According to DFT-PBEsol, v_N^{0} (site 1 of 3) in trigonal Ta2Mo2CN3 (P3m1) (simulation box of 32 atoms) has a density of states within about 0.4 eV of the Fermi level of 0.417 states/eV per atom.
According to DFT-PBEsol, P_Si (site 4 of 6) in rhombohedral ordered Sn0.4Si0.6 (R3m) (16.7% P doping) has a density of states within about 0.4 eV of the Fermi level of 0.343 states/eV per atom.
At the DFT-PBE level, Se substituting for As (next to 2 Hf and 4 Mo) in HfMoAs2 (Imm2) (1 in 18) (remark: doubtful: the average over energy may be far from the value at the Fermi level itself, and can even change the other way) shows a density of states within about 0.4 eV of the Fermi level of 0.278 states/eV per atom.
At the DFT-PBEsol level, monoclinic ordered Si2.5Ge0.5C2 (Cm) shows a density of states within about 0.4 eV of the Fermi level of 0.102 states/eV per atom.
At the rev-vdW-DF2 level, vanadium on the Ta site in trigonal TaWS3Te (P3m1) (1 out of 4) shows a density of states within about 0.4 eV of the Fermi level of 0.470 states/eV per atom.
At the DFT-r2SCAN level, Hf_Nb (site 3 of 5) in monoclinic Nb5C2N3 (Cm) (1 out of 15) shows a density of states within about 0.4 eV of the Fermi level of 0.460 states/eV per atom.
According to DFT (LDA), v_W^{0} in orthorhombic TaWN2 (Imm2) (simulation box of 32 atoms) has a density of states within about 0.4 eV of the Fermi level of 0.235 states/eV per atom.
At the DFT (LDA) level, C_N (next to 2 Hf and 4 Sc) in cubic HfSc3N4 (Pm-3m) (1 out of 16) shows a density of states within about 0.4 eV of the Fermi level of 0.135 states/eV per atom.
At the DFT-r2SCAN level, C14 Laves phase KAu2 shows a density of states within about 0.4 eV of the Fermi level of 0.241 states/eV per atom.
At the DFT (LDA) level, O_H in ε-titanium hydride (6.25% O doping) shows a density of states within about 0.4 eV of the Fermi level of 0.417 states/eV per atom.
At the DFT-r2SCAN level, Pd (Fm-3m) (remark: doubtful: the average over energy may be far from the value at the Fermi level itself, and can even change the other way) shows a density of states within about 0.4 eV of the Fermi level of 1.568 states/eV per atom.
At the DFT (LDA) level, RuB2 (Pmmn) shows a density of states within about 0.4 eV of the Fermi level of 0.241 states/eV per atom.
At the DFT-r2SCAN level, v_Ni^{0} in orthorhombic PdNiGe2 (Pmn2_1) (simulation box of 32 atoms) shows a density of states within about 0.4 eV of the Fermi level of 0.295 states/eV per atom.
According to DFT-PBEsol, N_i^{0} in NiAs-type rhodium monotelluride (simulation box of 32 atoms) has a density of states within about 0.4 eV of the Fermi level of 0.612 states/eV per atom.
According to DFT-PBEsol, Cu_i^{0} in copper (simulation box of 27 atoms) has a density of states within about 0.4 eV of the Fermi level of 0.304 states/eV per atom.
According to DFT-PBEsol, Au_Cu in fluorite-type Al2Cu (1 out of 8) has a density of states within about 0.4 eV of the Fermi level of 0.277 states/eV per atom.
At the DFT-r2SCAN level, Ga substituting for Si (next to 5 Ge and 5 W) in WGeSi (Cm) (1 in 12) shows a density of states within about 0.4 eV of the Fermi level of 0.195 states/eV per atom.
At the LAK level, Ba_La in tetragonal CeLaFe2Si2 (P4mm) (1 out of 4) shows a density of states within about 0.4 eV of the Fermi level of 1.047 states/eV per atom.
At the DFT (LDA) level, Sb_Si (site 5 of 5) in tetragonal Si4C (I-4m2) (12.5% Sb doping) shows a density of states within about 0.4 eV of the Fermi level of 0.213 states/eV per atom.
According to RPBE+U, cubic Laves phase Mg2Pr has a density of states within about 0.4 eV of the Fermi level of 1.397 states/eV per atom, a spin polarisation near the Fermi level of 42.65 % and a largest spin moment on one atom of 2.562 μB. In experiments on Mg2Pr (Fd-3m), the ordered moment is 2 μB (for Pr, neutron powder diffraction).
According to PBE+D3(BJ), S_W^{0} in hexagonal VWS4 (P-6m2) (simulation box of 24 atoms) has a density of states within about 0.4 eV of the Fermi level of 0.424 states/eV per atom, a spin polarisation near the Fermi level of -14.92 %, a net spin moment of the cell of 2.87 μB and a largest spin moment on one atom of 0.680 μB.
According to vdW-DF-cx, Al_Si (next to 4 Si) in tetragonal CSi3 (P-4m2) (1 out of 24) has a density of states within about 0.4 eV of the Fermi level of 0.225 states/eV per atom.
At the DFT-PBE level, P_Te in a sheet of TiPtSe3Te (1 out of 6) shows a density of states within about 0.4 eV of the Fermi level of 0.229 states/eV per atom.
At the rVV10 level, Sb_Sn (site 1 of 4) in rhombohedral Sn2Si5 (R3m) (1 out of 12) shows a density of states within about 0.4 eV of the Fermi level of 0.177 states/eV per atom.